Computed values

| Crystal | Space group | System | lab value | Functional | Average volume per atom [Å^3/atom] |
|---|---|---|---|---|---|
| MgZn3S2Se2 | R3m, rhombohedral | uniaxial strain ε = -0.5% along [0001] | - | DFT (r2SCAN) | 21.9 |
| Y2GaN3 | Immm, orthorhombic | - | - | DFT (PBEsol) | 12.9 |
| KAuC2 | P4/mmm | - | - | DFT (r2SCAN) | 23.5 |
| Sr4SeTe3 | Cmmm, orthorhombic | - | - | CAM-B3LYP | 36.4 |
| TaMo3N4 | P-3m1, trigonal | - | - | DFT (PBEsol) | 10.0 |
| Rb3CuI2 | Immm, orthorhombic | - | - | DFT (r2SCAN) | 48.8 |
| AgZn2InO4 | I-42m | -3% uniaxial strain along [110] | - | BEEF-vdW | 14.5 |
| Sr2Zn2In2GaPb3 | C2 | - | - | hybrid DFT (HSE06) | 27.9 |
| Ti3NbPt2 | P4/mmm, tetragonal | - | - | DFT (PBEsol) | 15.7 |
| Al4N3P | Pm | -1.5% biaxial strain in the (001) plane | - | TPSS | 12.4 |
| PtAl | P4/nmm, tetragonal | - | - | PET-OMat-S (machine-learned potential) | 15.2 |
| MgCN2 | R-3m, rhombohedral | (11-20) biaxial strain, ε = +1% | - | DFT (r2SCAN) | 11.0 |
| MgHg2Se3 | Cm, monoclinic | - | - | DFT (r2SCAN) | 28.4 |
| BaLaMnO4 | I4mm, tetragonal | - | - | MACE-MPA-0 (machine-learned potential) | 15.1 |
| HfSe | P-6m2, hexagonal | - | - | DFT-LDA | 18.3 |
| 2H-WS2 | P6_3/mmc, hexagonal | external pressure of 3 GPa | WS2 (P63/mmc) at ambient pressure: volume 17.68 Å³/atom (diffraction) | MACE-MPA-0+D3(BJ) (machine-learned potential) | 17.1 |
| Y4In2O | I4/mmm, tetragonal | - | - | DFT (r2SCAN) | 25.2 |
| rock salt GeSe | Fm-3m, cubic | - | GeSe (Pnma): volume 22.91 Å³/atom (diffraction) | SCAN | 22.0 |
| Si2CGe | P6_3mc, hexagonal | - | - | GFN1-xTB (tight binding) | 16.6 |
| Al4PAsSb2 | Pmm2, orthorhombic | - | - | hybrid DFT (HSE06) | 25.3 |
| BiAs2PS6 | Pm, monoclinic | - | - | rVV10 | 23.3 |
| GeSiCSn | R3m, rhombohedral | - | - | TM | 18.2 |
| Cd2Hg2SSe2Te | Amm2, orthorhombic | - | - | hybrid DFT (HSE06) | 29.8 |
| Rb5AgC2O6F2 | Pm, monoclinic | - | - | DFT (r2SCAN) | 18.1 |
| TiTaWMo | Cmm2, orthorhombic | - | - | PET-OMat-S (machine-learned potential) | 16.6 |
| InGa4N5 | I-4m2, tetragonal | - | - | GFN1-xTB (tight binding) | 13.7 |
| NbRhNi | P63/mmc | - | - | DFT-LDA | 13.4 |
| Ba2YAlO5 | Imma | - | - | DFT (PBEsol) | 15.8 |
| HfTiSe4 | P2/m, monoclinic | external pressure of 4 GPa | - | vdW-DF2 | 23.8 |
| SmAg2In | I4/mmm, tetragonal | - | SmAg2In (Fm-3m): volume 21.45 Å³/atom (diffraction) | LDA+U | 20.6 |
| SnGe3S8 | P1 | - | - | DFT (r2SCAN) | 26.3 |
| TaW | Pmm2, orthorhombic | - | - | PET-OMAD-S (machine-learned potential) | 16.9 |